{"compound": "ZrGeO4", "space_group": "Cmmm", "method": "LDA", "mean atomic volume [A^3/atom]": 10.8, "measured": "ZrGeO4 (I41/a): volume 10.41 Å³/atom (diffraction)"}